Calculated properties

1. fcc Ir, uniaxially strained by +0.8% along [110]: vdW-DF-cx calculated bandgap 0.00 eV [observed: unstrained Ir (Fm-3m): band gap = 0 eV (a metal, no gap)]
2. SrZnSi in I41md: rSCAN calculated bandgap 0.00 eV
3. SiP in R3m, on the lattice of GeP: HISS calculated bandgap 0.97 eV [observed: unstrained SiP (Cmc21): band gap = 1.71 eV]
4. TaNO in C2/m, uniaxially strained by -1.5% along [001]: HSE06 calculated bandgap 3.42 eV [observed: unstrained TaNO (C2/m): optical gap = 2.15 eV (roughly, at an unstated temperature)]
5. ReB2-type RuB2, uniaxially strained by +1% along [0001]: r²SCAN-L calculated bandgap 0.00 eV [observed: unstrained RuB2 (Pmmn): band gap = 0 eV (a metal, no gap)]
6. Hf2TaNb3N6 in R32: PBEsol calculated bandgap 0.00 eV
7. Ir2P2TeS in P21: TASK calculated bandgap 1.44 eV
8. wurtzite CdSe in P63mc: HSE06 calculated bandgap 1.55 eV [observed: band gap = 1.8 eV (295 K)]